Computed values

Formula, Space group, System, Method, Remark, Total magnetic moment per atom [Bohr magnetons per atom], expt.
CoNi₄Cu₃, "Cmm2, #35", -, MVS, -, 0.55, -
InMnAu2, Fm-3m, -, DFT-HSE06, -, 1.09, -
full-Heusler MnPd₂Sn, -, -, DFT-r2SCAN, -, 1.10, saturation moment per atom 1.06 μB (L2_1)
rock-salt NpS, -, -, DFT-r2SCAN, -, 2.09, -
Fe2CoGe, F-43m, -2% biaxial strain in the (110) plane, DFT-PBEsol, -, 1.24, "unstrained Fe2CoGe (F-43m): saturation moment per atom 1.35 μB (polycrystal, 5 K, SQUID magnetometry at 5 T)"
CsMnF₆, "R-3m, #166", -, MS2, -, 0.25, -
MnCoNi₄, "Pmmm, #47", -, DFT-r2SCAN, -, 1.34, -
MnCo₄Pd, "P3m1, #156", -, OFR2, -, 1.66, -
Rh₅PtNi₄, "P3m1, #156", uniaxial [0001] strain of -1.2%, DFT-PBEsol, -, 0.38, -
CrTi₂MoN₄, "R3m, #160", -, OFR2, -, 0.29, -
V₂W₂S₇Te, "P3m1, #156", with the lattice vectors of Nb₂W₂S₇Te, DFT (LDA), -, 0.07, -
Ti₂Si₂O₇, "C2/m, #12", uniaxial [010] strain of +0.75%, DFT-PBEsol, -, 0.18, -
NiCo₆Ge, "P-6m2, #187", "+1.5% (0001) biaxial strain, out-of-plane dimension fixed", DFT (LDA), -, 1.10, -
Rb₂AuNiF₆, "Fm-3m, #225", with the lattice vectors of Rb₂AgNiF₆, TASK, -, 0.10, -
Co₃Mn₂Al₂Ni, "P-4m2, #115", -, DFT-r2SCAN, -, 1.13, -
Hg₂Mn₂SeTe₃, "P3m1, #156", -, DFT-PBEsol, -, 1.23, -
Co₄PtPdNi₂, "Cmmm, #65", 10 GPa, vdW-DF-cx, -, 1.10, -
MnFePtNi5, P4/mmm, -, EV93, -, 1.25, -
Y₂FeC, "Immm, #71", in the ferromagnetic phase, r2SCAN+SOC, -, 0.38, -
NbRhCo₄, "F-43m, #216", spin arrangement: tetrahedral, DFT-PBEsol, -, 0.00, -
PuAu₅, "P6/mmm, #191", -, DFT-r2SCAN, -, 0.96, -
Mn₃Ir₁₃, "Amm2, #38", -, r2SCAN+rVV10, not the ground state, 0.55, -
Mn2AuSnS4, I-42m, -, DFT-PBEsol, -, 0.00, -
PtCuF4, Immm, +3% uniaxial strain along [100], DFT-HSE06, "doubtful: the k-mesh, or the interpolation on it, may be too coarse", 0.11, -